Calculations on Ni₃TaGeSi₃ [Pm] with DFT-PBEsol yield an a-axis length of 5.662 Å, a lattice parameter b of 2.901 Å, a c of 6.431 Å, a theoretical density of 8.081 g/cm3, a mean NN distance of 2.355 Å and an angle between the a and c axes of the conventional cell of 91.41 °. Calculations on GeSi₃C₃Sn [Pm] (pressurized to 2.5 GPa) with DFT (LDA) yield an a-axis length of 5.605 Å, a lattice parameter b of 3.291 Å, a c of 5.823 Å, a theoretical density of 4.818 g/cm3, a mean NN distance of 1.958 Å and a d_min(C–first shell) of 1.857 Å. Calculations on ordered Ta₀.₂₅Nb₀.₇₅C [Cmmm] ((001)-plane biaxial strain: +1%) with DFT-PBE yield an a-axis length of 6.400 Å, a lattice parameter b of 9.056 Å, a c of 3.151 Å, a theoretical density of 9.232 g/cm3, a mean NN distance of 2.243 Å and a d_min(C–first shell) of 2.235 Å. With PBE+U, we obtain for RbLiMnF6 [Imma] an a-axis length of 7.030 Å, a lattice parameter b of 7.452 Å and a c of 10.46 Å. Calculations on ordered Sn₀.₂₅Si₀.₂₅Ge₀.₅ [P4̄m2] ((001)-plane biaxial strain: -1%) with DFT-PBE yield an a-axis length of 4.124 Å, a c of 5.971 Å, a theoretical density of 4.775 g/cm3, a mean NN distance of 2.507 Å, a d_min(Ge–first shell) of 2.465 Å and a distance from Ge to its farthest first-shell neighbor of 2.632 Å. Calculations on Ni₄CoSi₁₀ [Immm] ((001)-plane biaxial strain: +1.2%) with DFT-PBEsol yield an a-axis length of 3.845 Å, a lattice parameter b of 5.404 Å, a c of 18.82 Å, a theoretical density of 4.879 g/cm3, a mean NN distance of 2.313 Å and a d_min(Si–first shell) of 2.297 Å. With DFT-PBEsol, we obtain for CdMg₅O₆ [C2/m] ((001)-plane biaxial strain: +0.75%) an a-axis length of 15.99 Å, a lattice parameter b of 3.061 Å, a c of 5.273 Å, a theoretical density of 4.508 g/cm3, a mean NN distance of 2.119 Å and a d_min(Cd–first shell) of 2.266 Å. With DFT-PBEsol, we obtain for FeCuCa₂O₄ [P4/mmm] ((001)-plane biaxial strain: +3.6%) an a-axis length of 3.958 Å, a c of 6.268 Å, a theoretical density of 4.457 g/cm3, a mean NN distance of 2.105 Å, a d_min(Ca–first shell) of 2.484 Å and a distance from Ca to its farthest first-shell neighbor of 2.566 Å. Measurements on Pt3Y (Pm-3m) find a = 4.075 Å (ordered Cu3Au type). With DFT-PBEsol, we obtain for L12 Pt₃Y an a-axis length of 4.061 Å, a theoretical density of 16.71 g/cm3 and a mean NN distance of 2.872 Å. With PBE+U, we obtain for Tl₄Mn₅Li₃O₁₂ [C2/m] an a-axis length of 5.629 Å, a lattice parameter b of 9.754 Å, a c of 10.96 Å and an angle between the a and c axes of the conventional cell of 100.5 °. Calculations on RhMn₃N [Pm3̄m] (pressurized to 6 GPa) with DFT (LDA) yield an a-axis length of 3.657 Å, a theoretical density of 9.562 g/cm3, a mean NN distance of 1.980 Å, a d_min(Mn–first shell) of 1.829 Å, a distance from Mn to its farthest first-shell neighbor of 1.829 Å and a volumetric change of -1.681 %. Calculations on NbMnP₂ [P3̄m1] with DFT-PBE yield an a-axis length of 3.319 Å, a c of 6.070 Å, a theoretical density of 6.016 g/cm3, a mean NN distance of 2.399 Å, a d_min(Mn–first shell) of 2.350 Å and a distance from Mn to its farthest first-shell neighbor of 2.350 Å. In the lab, YAu2In (Fm-3m) shows a = 6.905 Å (diffraction). Calculations on Heusler YAu2In [Fm-3m] with DFT-r2SCAN yield an a-axis length of 6.953 Å, a theoretical density of 11.81 g/cm3 and a mean NN distance of 3.011 Å. With DFT-PBE, we obtain for ordered Ga₀.₆Al₀.₄Sb [R3m] an a-axis length of 4.402 Å, a c of 53.84 Å, a theoretical density of 4.808 g/cm3, a mean NN distance of 2.693 Å, a d_min(Ga–first shell) of 2.688 Å and a distance from Ga to its farthest first-shell neighbor of 2.697 Å. With DFT-PBEsol, we obtain for NaAgCl2 [P4/mmm] an a-axis length of 3.890 Å, a c of 5.486 Å, a theoretical density of 4.035 g/cm3 and a mean NN distance of 2.743 Å. With DFT-PBE, we obtain for AlGa₂ScO₆ [R3] ((0001)-plane biaxial strain: -3%) an a-axis length of 4.920 Å, a c of 14.02 Å, a theoretical density of 5.210 g/cm3, a mean NN distance of 1.910 Å, a d_min(Ga–first shell) of 1.928 Å and a distance from Ga to its farthest first-shell neighbor of 2.127 Å. Calculations on In₈N₅P₃ [P3m1] with DFT-PBE yield an a-axis length of 3.796 Å, a c of 24.93 Å, a theoretical density of 5.773 g/cm3, a mean NN distance of 2.283 Å, a d_min(In–first shell) of 2.173 Å and a distance from In to its farthest first-shell neighbor of 2.540 Å. Calculations on GaAl2As3 [P3m1] with DFT-PBEsol yield an a-axis length of 4.022 Å, a c of 9.844 Å, a theoretical density of 4.195 g/cm3, a mean NN distance of 2.461 Å, a d_min(Al–first shell) of 2.459 Å and a distance from Al to its farthest first-shell neighbor of 2.465 Å. With DFT-PBE, we obtain for Mn₃La₂Ge₅ [Ibam] an a-axis length of 10.08 Å, a lattice parameter b of 12.52 Å and a c of 5.981 Å. Calculations on ordered W₀.₅Mo₀.₅Co₃ [P6̄m2] (pressurized to 2.5 GPa) with DFT-PBEsol yield an a-axis length of 5.026 Å, a c of 4.024 Å, a theoretical density of 11.95 g/cm3 and a mean NN distance of 2.454 Å. Calculations on MoPI [P-6m2] (at 4 GPa) with rev-vdW-DF2 yield an a-axis length of 3.330 Å, a c of 12.17 Å, a theoretical density of 7.213 g/cm3, a mean NN distance of 2.604 Å, a d_min(I–first shell) of 2.778 Å and a distance from I to its farthest first-shell neighbor of 2.778 Å. Calculations on NbTa₂N₃ [P6̄] with DFT-PBEsol yield an a-axis length of 5.188 Å, a c of 2.896 Å, a theoretical density of 12.22 g/cm3, a mean NN distance of 2.074 Å, a d_min(N–first shell) of 2.033 Å and a distance from N to its farthest first-shell neighbor of 2.165 Å. With DFT-PBEsol, we obtain for Li2FeP2S6 [P312] an a-axis length of 5.929 Å, a c of 6.465 Å, a theoretical density of 2.734 g/cm3 and a mean NN distance of 2.181 Å. With DFT-PBE, we obtain for ordered In₀.₈Al₀.₂P [R3m] an a-axis length of 4.147 Å, a c of 50.84 Å, a theoretical density of 4.218 g/cm3 and a mean NN distance of 2.513 Å. When LiInSe2 (orthorhombic, Pna21) is measured, the density is 4.47 g/cm³. With DFT (LDA), we obtain for LiInSe2 [I4/mcm] an a-axis length of 7.296 Å, a c of 6.589 Å, a theoretical density of 5.296 g/cm3 and a mean NN distance of 2.718 Å. With DFT-PBEsol, we obtain for PdNi₃Si₄ [Pm] ([010] axis strained uniaxially by +1.2%) an a-axis length of 5.182 Å, a lattice parameter b of 3.434 Å, a c of 5.643 Å, a theoretical density of 6.529 g/cm3, a mean NN distance of 2.299 Å and a d_min(Si–first shell) of 2.236 Å. Calculations on Si₂CSn [R3m] (pressurized to 2 GPa) with rev-vdW-DF2 yield an a-axis length of 3.067 Å, a c of 24.35 Å, a theoretical density of 4.693 g/cm3, a mean NN distance of 2.096 Å, a d_min(Si–first shell) of 1.874 Å and a distance from Si to its farthest first-shell neighbor of 1.910 Å. With DFT-r2SCAN, we obtain for ZrTi2N3 [Immm] an a-axis length of 3.088 Å, a lattice parameter b of 4.383 Å, a c of 9.274 Å, a theoretical density of 6.059 g/cm3, a mean NN distance of 2.136 Å and a d_min(Zr–first shell) of 2.191 Å. With PBE+D3(BJ), we obtain for W3MoS2Se6 [P3m1] an a-axis length of 3.244 Å, a c of 25.21 Å, a theoretical density of 8.566 g/cm3 and a mean NN distance of 2.491 Å. Experimentally, unstrained ZnS (8H, P63mc) has a = 3.82, c = 24.96 Å. Experimentally, unstrained ZnS (phase not stated) has a density of 4.09 g/cm³ (298 K, CVD). Calculations on 8H-zinc sulphide ([0001] axis strained uniaxially by +1%) with DFT-r2SCAN yield an a-axis length of 3.799 Å, a c of 25.15 Å, a theoretical density of 4.117 g/cm3, a mean NN distance of 2.335 Å, a d_min(Zn–first shell) of 2.335 Å and a distance from Zn to its farthest first-shell neighbor of 2.345 Å. With DFT-PBEsol, we obtain for Sn₄NbSc [I422] ((110)-plane biaxial strain: +0.75%) an a-axis length of 7.022 Å, a c of 5.633 Å, a theoretical density of 7.327 g/cm3, a mean NN distance of 2.923 Å, a d_min(Sn–first shell) of 2.967 Å and a distance from Sn to its farthest first-shell neighbor of 3.733 Å. With DFT (LDA), we obtain for Hg₂CdZnS₂Te₂ [P3m1] ((0001)-plane biaxial strain: +2%) an a-axis length of 4.334 Å, a c of 27.50 Å, a theoretical density of 6.669 g/cm3, a mean NN distance of 2.521 Å, a d_min(S–first shell) of 2.302 Å and a distance from S to its farthest first-shell neighbor of 2.610 Å.